Calculated properties

niobium [Fddd], biaxially strained by +1.5% in the (010) plane, cell otherwise fixed by GFN1-xTB (tight binding) (remark: doubtful: it relaxed to a cell whose proportions differ from the given one's by over 8%; without LO-TO splitting) -> highest zone-center phonon frequency 96 cm⁻¹
NbMo7 [P4/mmm] by HSE06 -> lowest optical phonon at the zone centre (negative if imaginary) 154.2 cm⁻¹
RuCuP [F-43m] by SevenNet-l3i5 (machine-learned potential) -> lowest optical phonon at the zone centre (negative if imaginary) 185.5 cm⁻¹
La2AsSe [R-3m] by r²SCAN+D3(BJ)-ATM -> formation energy -2.12 eV per atom
Cu2PtIn [I4/mmm] by PET-MAD-S 1.6 (machine-learned potential) -> shear modulus (Hill average) 53.84 GPa, Young's modulus (Hill average) 143.4 GPa, elastic constant C11 197.4 GPa, elastic constant C12 129.1 GPa, elastic constant C13 117.0 GPa, elastic constant C33 167.6 GPa
beta′-molybdenum(VI) oxide, ε_biax = -1% in the (001) plane by PBEsol -> computed smallest direct gap 1.455 eV [experiment: MoO3 (orthorhombic alpha-MoO3, Pnma): smallest direct gap = 3.2 eV (nanostructure, diffuse reflectance spectroscopy)]
Ca4S3Se [P4/mmm], at 1 GPa by HSE06 -> computed smallest direct gap 3.195 eV
wurtzite aluminum nitride [P63mc] by LDA -> volume 10.1 Å³ per atom [experiment: volume = 10.43 Å³/atom (diffraction)]
L12 titanium trialuminide [Pm-3m], +4.5% [110]/[001] shear strain by HSEsol (remark: without LO-TO splitting) -> highest zone-center phonon frequency 378 cm⁻¹
K2HfCl2I4 [C2/m], +1.2% uniaxial deformation along [001] by LDA -> computed band gap 2.07 eV
AlInN2 [Pmn21] by PBEsol -> transverse speed of sound in a polycrystal 3.815 km/s, elastic Debye temperature 542.4 K
Ta5C2Ge2Sn [R3m] by PBEsol -> lowest optical phonon at the zone centre (negative if imaginary) -47.89 cm⁻¹
Sr3Ga3Ge2SbO14 [P321], ε_biax = +3% in the (0001) plane by evGW@r²SCAN -> computed smallest direct gap 6.102 eV
palladium silicide [Fm-3m] by MS1 -> density of states within about 0.2 eV of the Fermi level 0.565 states/eV per atom, mean Fermi velocity 5.558 10⁵ m/s, energy relative to the P-62m structure 81.67 meV/atom
Zn3S2Te [P3m1] by PBEsol -> volume 21.9 Å³ per atom
CdZnAl2In2O8 [Cm] by r2SCAN -> mean electron effective mass 0.27 electron masses